First-principles data

Task: estimate the the RPA on the volume (on r²SCAN's orbitals) result for ZrAs2O7 (space group P2_1, #4).
Answer: V0 (RPA) 14.37 A^3/atom

Q: What does the RPA on the volume (on r²SCAN's orbitals) give for BaSn3 (space group P6_3/mmc, #194)?
A: The V0 (RPA) is 30.91 A^3/atom.
Experimentally, BaSn3 (P63/mmc) has a volume of 30.93 Å³/atom (120 K, diffraction).